1. calcium iron palladium oxide (Ca<sub>2</sub>FePdO<sub>6</sub>) [P2<sub>1</sub>/c]: HSE06 total magnetic moment per atom 0.00 μB per atom
2. PbMn2O6 [P-31m], temperature: 300, mass of: Pb, mass: 55.0: Boltzmann equation in r2SCAN+U, with Pb's mass set to 55 (remark: without scattering by spins) κ<sub>ph</sub> along b (300 K, Peierls–Boltzmann equation, r²SCAN+U, mass substitution on one element) 25.88 W m-1 K-1, κ<sub>ph</sub> ∥ c (300 K, phonon BTE, r2SCAN+U, mass of one atomic species changed) 18.89 W m-1 K-1
3. scheelite calcium tungstate: r2SCAN+rVV10 highest AO figure of merit for longitudinal acoustic waves 5.08 10⁻¹⁵ s³/kg, maximum Brillouin figure of merit n⁷p²/(ρv) 170 10⁻⁹ m² s/kg, orientation-averaged dn/dp 7.93 10⁻³ per GPa, maximum stress-optic constant C 13.87 per TPa
4. manganese iron boride (MnFe<sub>2</sub>B<sub>4</sub>) [Immm]: Meep, on r2SCAN WGP extinction ratio at 365 nm 27.5 dB, WGP transmission T (λ = 365 nm) 65 %
5. intermetallic Li<sub>2</sub>HgTl (2 1 2) surface [P4/mmm]: r2SCAN+rVV10 surface energy 0.73 J/m2
6. AlCdSbTe<sub>2</sub>Zn [Cm], temperature: 300: HSE06 lattice thermal conductivity along the most conductive direction at 300 K from the Boltzmann transport equation with HSE06 6.96 W m-1 K-1, κ<sub>L</sub>,avg (300 K, isotopically pure, BTE, HSE06) 6.55 W m-1 K-1, 4ph share of the total scattering rate of heat-carrying phonons at 300 K (HSE06 phonon BTE) 14.0 %, MFP below which phonons contribute 50% of κ<sub>lat</sub> at 300 K (HSE06, BTE) 195.0 nm, lattice thermal conductivity κ<sub>a</sub> at 300 K (Boltzmann transport, HSE06 hybrid functional) 6.11 W m-1 K-1, b-axis lattice thermal conductivity at 300 K (HSE06, phonon BTE) 6.96 W m-1 K-1
7. GeSiTi [Cmcm]: r2SCAN 300 K resistivity of 8-nm-wide square nanowires from r2SCAN, corrected for spin-orbit interaction where applicable 35.1 micro-ohm cm, Drude relaxation time at 300 K (r2SCAN, with any spin-orbit correction) 25.3 fs, phonon-limited resistivity at 77 K from the Ziman formula (r2SCAN, including any spin-orbit correction) 1.71 micro-ohm cm, plasma frequency ω<sub>p</sub> (r²SCAN, with any spin-orbit correction) 3.04 eV, phonon-limited TCR at 300 K 0.413 % per K, r2SCAN electrical resistivity anisotropy ratio (max/min, including any SOC correction) 3.29
8. intermetallic Pd<sub>6</sub>Cu<sub>7</sub> [P6<sub>3</sub>/mmc]: r2SCAN V/N 13.1 Å³/atom
9. intermetallic Ir<sub>3</sub>Cu [Pm-3m]: revTPSS formation energy 0.24 eV atom⁻¹
10. nickel niobium selenide (NiNb<sub>3</sub>Se<sub>6</sub>) [P6<sub>3</sub>22], (0001) surface plane: r2SCAN vacuum work function 4.80 eV
11. AuCuHgS<sub>4</sub>Si [I-4]: r2SCAN theoretical density 6.25 g cm⁻³, energy above the convex hull of competing phases 87 meV atom⁻¹, crystal binding energy relative to isolated atoms 3.40 eV atom⁻¹
12. intermetallic Ni<sub>3</sub>RhZn<sub>4</sub> [Pmmm]: linear response in r2SCAN electron-phonon coupling strength 0.10
13. Zr4AgIn3 [I4/mmm]: r2SCAN E<sub>p</sub>,mid/E<sub>p</sub>,max of the three principal plasma energies 1, flat-surface absorptance averaged over the solar spectrum 45 %, visible light transmittance of a film 10 nm thick 31 %, −ε′/ε″ (633 nm) 0.00, R(633 nm) 45 %, reflectance difference between polarizations at 633 nm 1 points
14. aluminum selenide (Al<sub>2</sub>Se<sub>5</sub>) [C2/m]: HSE06 theoretical band-gap energy 2.00 eV
15. chalcopyrite CuBSe2 [I-42d]: r2SCANh static relative permittivity 9.1
16. potassium barium phosphate (KBaPO<sub>4</sub>) [Pnma]: r2SCAN theoretical density 4.13 g cm⁻³, energy above the convex hull of competing phases -33 meV atom⁻¹, crystal binding energy relative to isolated atoms 5.41 eV atom⁻¹ [experimental value: KBaPO4 (Pnma): density 4.14 g/cm³ (Eu-doped)]
17. strontium neodymium aluminum oxide (SrNdAlO<sub>4</sub>) [I4mm]: r2SCAN modulus of rigidity 100 GPa, Young's modulus 250 GPa
18. molybdenum cobalt boride (Mo<sub>2</sub>CoB<sub>2</sub>) [Immm], (0 1 3) surface plane, no spin: r2SCAN surface energy 3.42 J/m2
19. Ca<sub>2</sub>P<sub>2</sub>Se<sub>6</sub> [P2<sub>1</sub>/c]: r2SCAN+rVV10 V/N 24.7 Å³/atom [experimental value: volume 24.90 Å³/atom (diffraction)]
20. Nd3BiO6 [R-3]: r2SCAN theoretical density 7.10 g cm⁻³, energy above the convex hull of competing phases 58 meV atom⁻¹
21. orthorhombic samarium aluminate: the Hubbard-I limit (on PBEsol, with multiplets scaled to measurement) valence of the f ion in the Hubbard-I limit 3, valence-band-to-f charge-transfer energy in the Hubbard-I approximation 4.2 eV
22. hafnium zirconium nitride (Hf<sub>3</sub>ZrN<sub>3</sub>) [I-43m]: r2SCAN modulus of rigidity 113 GPa, Young's modulus 290 GPa
23. ErISe [Pmmn]: r2SCAN+rVV10 bulk modulus B<sub>0</sub> 22 GPa
24. copper cadmium gallium sulfide (CuCdGaS<sub>3</sub>) [Cm]: r2SCAN+rVV10 modulus of rigidity 27 GPa, Young's modulus 72 GPa